Simulation summary

Calculations on C12H12S4 (P21/c) (at 2 GPa) with optB88-vdW yield a hole effective mass (harmonic mean over directions) of 0.739 m0.
With HSE03, we obtain for PdCuGa2 (P4/mmm) a V/N of 14 Å^3/atom.
With HSE06, we obtain for Ag5Pt4Ni (Pmmm) a total magnetic moment per atom of 0.1 μ_B/atom.
Calculations on HfAgCuAl (F-43m) with PET-OMat-S (machine-learned potential) yield an E_f of -0.2 eV atom⁻¹.
With HISS, we obtain for Ba2MnTeO6 (P4/mmm) (ordered, space group P4/mmm, 67% unlike pairs) a computed energy band gap of 0.0 eV.
With r2SCAN, we obtain for CoPtNi6Si8 (Pm) a D(E) averaged from about 0.4 eV below to about 0.4 eV above EF of 0.265 states/eV per atom.
Calculations on TiAgGe2 (P4/nmm) with r2SCAN yield a D(E) averaged from about 0.2 eV below to about 0.2 eV above EF of 0.469 states/eV per atom, a shear modulus (VRH average) of 57.08 GPa, a Hill Young's modulus EH of 146.9 GPa, a C11 of 183.0 GPa, a C12 of 111.5 GPa and a C13 of 75.13 GPa.
With HSE06, we obtain for CsIBr6 (P-1) (started as P1) (remark: doubtful: it relaxed to a cell whose proportions differ from the given one's by over 8%) a computed lowest direct band-gap energy E_dir of 3.125 eV.
With MACE-MPA-0 (machine-learned potential), we obtain for Ir8FeCo (Cmmm) (remark: without LO-TO splitting) a maximum zone-center phonon frequency (no LO-TO splitting) of 228 1/cm.
With PET-OMat-S (machine-learned potential), we obtain for Ag2Cu3NiSn2 (Pm) a shear modulus (VRH average) of 27.49 GPa, a Hill Young's modulus EH of 75.42 GPa, a VRH Poisson's ratio of 0.372, a longitudinal sound speed in the polycrystalline material of 3.826 km/s, a transverse sound velocity vt of the polycrystalline aggregate of 1.728 km/s and an elastic Debye temperature θD of 231.0 K.
With r2SCAN, we obtain for BaIn4As2 (C2/m) a D(E) averaged from about 0.2 eV below to about 0.2 eV above EF of 0.379 states/eV per atom.
Calculations on In3Al2P2Sb3 (R3m) with r2SCAN yield a V/N of 29 Å^3/atom.
With PET-OMat-S (machine-learned potential), we obtain for Pb5ZnSe6 (C2/m) a V/N of 28 Å^3/atom.
Calculations on WNi5Al4 (P4/mmm) (-3% biaxial strain in the (001) plane) with PET-MAD-S 1.6 (machine-learned potential) yield a V/N of 12 Å^3/atom.
With r2SCAN, we obtain for hR24-WB3 (R-3m) a V/N of 9 Å^3/atom.
Calculations on As2Sb2S3Te3 (P2/m) with optB88-vdW (remark: doubtful: it includes the strain energy of another functional's geometry) yield an E_f of -0.1 eV atom⁻¹.
With PET-OMAD-S+D3(BJ) (machine-learned potential), we obtain for C16H6Cl2N4 (P21/c) (at 1 GPa) a V/N of 10 Å^3/atom. In the lab, C16H6Cl2N4 (P21/c) at ambient pressure shows a volume of 11.69 Å³/atom (296 K, diffraction).
Calculations on Rb2CoF6 (Fm-3m) (-3.6% uniaxial strain along [001]) with HSE06 yield a computed energy band gap of 2.5 eV.
With GW (G₀W₀@HSE06), we obtain for Ag2Al2S3Te (C2) (-0.8% uniaxial strain along [001]) a computed energy band gap of 3.0 eV.
Calculations on orthorhombic NaTaO3 (Pnma) with PBEsol yield a softest optical mode frequency at q = 0 (negative if unstable) of 60.61 1/cm, an orientationally averaged electronic relative permittivity εr,∞ of 5.340 and an orientationally averaged refractive index in the long-wavelength limit of 2.311.
With MACE-MPA-0 (machine-learned potential), we obtain for CuRh2Se4 (Fd-3m) (-0.75% equibiaxial strain in (100)) a V/N of 20 Å^3/atom.
Calculations on SrPbO2 (P-3m1) with DSH yield a computed lowest direct band-gap energy E_dir of 2.114 eV.
Calculations on Ta2Pt (I4/mcm) with PET-OMat-S (machine-learned potential) yield a C44 of 97.49 GPa, a VRH Poisson's ratio of 0.316, a longitudinal sound speed in the polycrystalline material of 4.530 km/s, a transverse sound velocity vt of the polycrystalline aggregate of 2.350 km/s and an elastic Debye temperature θD of 300.3 K.
With HSE06@PBE, we obtain for CdHgZn2Te4 (Cm) (-0.5% equibiaxial strain in (001)) a computed lowest direct band-gap energy E_dir of 1.127 eV.
With PBEsol, we obtain for InGa2Al2P5 (I-4m2) (-1.5% biaxial strain in the (001) plane) a total energy per atom referenced to zero strain of 3.871 meV atom⁻¹ and a mean biaxial stress (tension positive) of -1.924 GPa.
Calculations on YPd (Pm-3m) with rSCAN yield a D(E) averaged from about 0.2 eV below to about 0.2 eV above EF of 0.556 states/eV per atom and an average vF of 7.854 10⁵ m/s.
Calculations on SrCaRuH6 (F-43m) with SCAN yield a V/N of 11 Å^3/atom.
Calculations on Ti3SiGe (Cmcm) with PBEsol (remark: without LO-TO splitting) yield a maximum zone-center phonon frequency (no LO-TO splitting) of 419 1/cm.
With r2SCAN+D4, we obtain for C8H7NSe2 (P21) an E_f of 0.0 eV atom⁻¹.
With RS-DDH, we obtain for C6H6INO (P21) a computed energy band gap of 5.8 eV.
Calculations on RuCuO3 (R-3) with r2SCAN (remark: doubtful: a missing or small moment may come from starting with too little spin, or none) yield a D(E) averaged from about 0.2 eV below to about 0.2 eV above EF of 0.681 states/eV per atom.
Calculations on Pb2Sn2MgCdS6 (C2) with r2SCAN yield a hole effective mass (harmonic mean over directions) of 0.289 m0.